K2B12H12 (Fm-3): theory against experiment

### Volume
| source | value | notes |
|---|---|---|
| r2SCAN | 11.29 Å³/atom | calculated |
| r2SCAN+rVV10 | 10.86 Å³/atom | calculated |
| expt. | 11.55 Å³/atom | diffraction |